First-principles data

We ran optB88-vdW on a Hf₄AlC₂Te(11-20) slab (P-6m2, No. 187) (film thickness 8.4 Å) and found that its vacuum work function is 3.85 eV.
When a TiCo₂Al₂(11-20) slab (R3m, No. 160) (film thickness 5.5 Å) is calculated with EAM (force field) (remark: doubtful: the cells may differ in a second way, such as a distortion that only some of them made, so their differences needn't come from the stated change), the surface formation energy is 1.48 J m⁻².
When Co₂Pd₃Ni₄ (C2/m, No. 12) is calculated with DFT (r2SCAN), the average DOS within approximately ±0.2 eV of the Fermi level is 0.887 states/eV per atom, the spin polarization ratio near the Fermi energy is -73.62 % and the largest single-site spin moment (m_max) is 2.120 μ_B.
When a C_N center in Ba₂NH (P-3m1, No. 164) (1 of 9 replaced) is calculated with DFT (r2SCAN), the net μ_spin per cell is 0.999 μ_B.
When Ta₅MoSi₈ (Amm2, No. 38) is calculated with rMS-RPBEl (remark: doubtful: it includes the strain energy of another functional's geometry), the formation enthalpy is -0.34 eV/atom.
We ran SevenNet-l3i5 (machine-learned potential) on Hf substituting for Ti in TiNb2Al2 (P4/mbm) (1 in 6) and found that its substitutional energy is -0.10 eV.
When Nb₇ReRh₈ (I4/mmm, No. 139) (middle pair) is calculated with DFT (PBEsol), the average DOS within approximately ±0.4 eV of the Fermi level is 0.768 states/eV per atom.
When a Cu_Mn center in V₂MoMn (P4/mmm, No. 123) (1 of 8 replaced) is calculated with r²SCAN+rVV10, the average DOS within approximately ±0.4 eV of the Fermi level is 0.652 states/eV per atom.
When RbMgCrF₆ (P312, No. 149) is calculated with DFT (r2SCAN), the formation enthalpy is -3.37 eV/atom.
When a Hf₂PdSi₂(010) slab (C2/m, No. 12) (film thickness 7.8 Å) is calculated with DFT (PBEsol), the surface formation energy is 2.46 J m⁻².
When a P_O center (6-fold site) in hexagonal Y₂O₃ (P-3m1, No. 164) (1 of 18 replaced) is calculated with TASK (remark: doubtful: differences from other cells or methods may come from unequal k-meshes, smearings or other settings), the largest single-site spin moment (m_max) is 0.363 μ_B.
We ran r²SCAN+D3(BJ) on a Cl_S center in 2H-TaS₂ (1 of 16 replaced) (remark: doubtful: the cells may differ in a second way, such as a distortion that only some of them made, so their differences needn't come from the stated change) and found that its substitutional energy is -0.76 eV.
We ran DFT (r2SCAN) on the (001) surface of Hf2Ir (I4/mmm) (5.2 Å film) (remark: doubtful) and found that its vacuum work function is 3.77 eV.
We ran hybrid DFT (HSE06) on the (100) surface of YCuS2 (Pnma) (6.6 Å film) and found that its average nearest-neighbour interatomic distance is 2.378 Å, its geometric slab thickness excluding atomic radii is 5.550 Å and its minimum interatomic distance is 2.294 Å.
When a Sc₂Ir₃Zn(10-10) slab (P-3m1, No. 164) (film thickness 11.5 Å) is calculated with r²SCAN+SOC, the vacuum work function is 3.81 eV.
We ran DFT (r2SCAN) on a BaSr₂Pd₂(110) slab (Cmc2₁, No. 36) (film thickness 13.2 Å) and found that its surface formation energy is 0.64 J m⁻².
When RbNaCdO₂ (C2/c, No. 15) is calculated with BEEF-vdW, the hole conductivity effective mass (directional harmonic mean) is 1.318 m0.
When a neutral Te vacancy (site 2 of 2) in BaPdTe (P-6m2) (36-atom cell) is calculated with hybrid DFT (HSE06), the calculated widest gap in the density of states around E_F is 0.282 eV and the calculated HOMO-LUMO energy gap ΔE_HL is 0.282 eV.
We ran r²SCAN-L on Hf₂TiTe₆ (P-31m, No. 162) and found that its average DOS within approximately ±0.4 eV of the Fermi level is 0.422 states/eV per atom.
We ran DFT (LDA) on Y₄N₂SSe₂ (C2/m, No. 12) and found that its electron effective mass m* is 0.70 m0.
We ran DFT (PBEsol) on Nb13Pd3 (Amm2) and found that its average DOS within approximately ±0.4 eV of the Fermi level is 0.889 states/eV per atom.
We ran DFT (LDA) on a Nb₅Al(010) slab (Cmmm, No. 65) (film thickness 13.6 Å) and found that its vacuum work function is 4.41 eV.
When a neutral Au vacancy (14-fold site) in Au10Zn2Bi (P-1) (26-atom cell, from the pure elements) is calculated with PET-MAD-S 1.6 (machine-learned potential), the E_form is 0.24 eV.
When SrSnO₂ (Pmmn, No. 59) is calculated with hybrid DFT (HSE06), the average volume per atom is 21.6 Å³/atom.
When Sc2AsSb (P4/mmm) is calculated with DFT (PBEsol), the calculated band gap is 0.00 eV.
When Co substituting for Si (next to 4 Si) in GeSi2 (Pmna) (1 in 16) is calculated with DFT (PBEsol), the substitutional energy is 1.37 eV.
When the (110) surface of MnCoGa (I4mm) (4.2 Å film) is calculated with DFT (r2SCAN), the surface formation energy is 1.54 J m⁻².
Measurements on LiTaO3 (R3c) find a band gap of 4.5 eV (UV absorption edge). When LiNbO3-type LiTaO₃ is calculated with r²SCAN+D3(BJ)-ATM, the calculated widest gap in the density of states around E_F is 4.387 eV and the calculated HOMO-LUMO energy gap ΔE_HL is 4.387 eV.
When a Te_Br center (next to 2 Na and 4 Tl) in NaTl₃Br₄ (Cmmm, No. 65) (6.25% Te-doped) is calculated with DFT (PBEsol), the calculated widest gap in the density of states around E_F is 1.328 eV and the calculated HOMO-LUMO energy gap ΔE_HL is 0.000 eV.
When AlAs (F-43m) is measured, the volume is 22.67 Å³/atom (diffraction). When NiAs-type AlAs (P63/mmc) is calculated with DFT (r2SCAN), the average volume per atom is 18.1 Å³/atom.
We ran DFT (r2SCAN) on a Ba₂Sr₆Ca(100) slab (C2/m, No. 12) (film thickness 6.2 Å) and found that its surface formation energy is 0.43 J m⁻².
When a CaAu₂GaAl(100) slab (I-4m2, No. 119) (film thickness 6.2 Å) is calculated with DFT (r2SCAN), the average DOS within approximately ±0.2 eV of the Fermi level is 0.453 states/eV per atom.